First-principles data

Calculations on defect chalcopyrite cadmium gallium sulfide in #82 with PBEsol yield a unit-cell parameter a of 5.517 angstrom, a mass density of 4.073 g/cm³ and an average nearest-neighbor distance of 2.319 angstrom. Experimentally, CdGa2S4 (I-4) has a = 5.555, c = 10.19 Å (single crystal) and a density of 4.03 g/cm³ (defect chalcopyrite).